DFT results

* rhombohedral BaCeO3 (space group R-3c, no. 167): r2SCAN+rVV10 ΔE_f -3.48 eV/atom; vs observed: BaCeO3 (perovskite, Pnma): formation enthalpy = -1688.6 kJ/mol (powder, 298 K, solution calorimetry)
* Fe3In (space group Pm-3m, no. 221), (111) facet: r²SCAN electron work function 4.58 eV
* CsAuTe (space group Pmma, no. 51): r2SCAN+rVV10 average volume per atom 39.0 Å³ per atom; vs observed: volume = 39.55 Å³/atom (diffraction)
* Zr3AlO (space group Cmcm, no. 63), (131) facet: r2SCAN+rVV10 surface energy γ 2.05 J/m²
* orthorhombic SnSe (space group Pnma, no. 62), (100) facet: r2SCAN+rVV10 VBM depth below vacuum 4.70 eV; vs observed: ionisation energy = 4.92 eV (orthorhombic (GeS-type, Pnma), (100) face, XPS secondary cut-off)
* CaTa2Ir2 (space group I4/mmm, no. 139): r²SCAN calculated density 12.72 g/cm^3, energy above the convex hull of competing phases -17 meV/atom, atomisation energy per atom 7.02 eV/atom, DOS(E_F) 0.54 per eV per atom
* Ca4ZnO5 (space group I4, no. 79): PBEsol, at the ground state's structure predicted Ce³⁺ 5d level position below the host CBM -0.28 eV
* CaCdSi2P4 (space group I-4, no. 82): r2SCAN+rVV10 total magnetic moment per atom 0.00 μ_B/atom
* Sc11Mg9Ni4 (space group Cmmm, no. 65): r²SCAN calculated density 3.18 g/cm^3, energy above the convex hull of competing phases 11 meV/atom, atomisation energy per atom 3.45 eV/atom, DOS(E_F) 0.95 per eV per atom
* Bi3InO6 (space group Cmc2_1, no. 36): r2SCAN+rVV10 calculated density 8.86 g/cm^3, energy above the convex hull of competing phases 87 meV/atom, atomisation energy per atom 4.14 eV/atom
* CuW7(P2O7)8 (space group P-1, no. 2): r2SCAN+U shear modulus G 42 GPa, modulus of elasticity 102 GPa
* Mn3Ga2O8 (space group C2/m, no. 12): r2SCAN+U average volume per atom 10.6 Å³ per atom
* Ba3Mo2O9 (space group R-3c, no. 167), gap: HSE06, wavelength: 589, thickness: 500: r2SCAN with independent particles and HSE06's gap, where absorption reaches 1 per μm (remark: by direct transitions alone, 0.13 eV above the indirect gap) photon energy at which the absorption coefficient reaches 1 μm⁻¹ 4.49 eV
* C14 Laves phase ZrRu2, no spin: r²SCAN average volume per atom 16.4 Å³ per atom; vs observed: ZrRu2 (P63/mmc): volume = 16.23 Å³/atom (diffraction)
* BeZnGe2As4 (space group I-42m, no. 121), Ga-for-Ge substitution: a hydrogen-like model (on r2SCAN's band mass) (remark: a hydrogen-like estimate) defect acceptor level above the valence band edge 0.02 eV, trap depth of the deepest defect level, relative to the nearest band edge 0.02 eV
* Cu2CdSiS4 (space group Pmn2_1, no. 31), Br in an interstitial position: the study of a defect (r2SCAN, against HSE06's band edges) E_form (mid-gap Fermi level, growth conditions favoring the defect) 3.72 eV, ΔE_f of the interstitial (E_F at mid-gap, μ of the pure element) 2.64 eV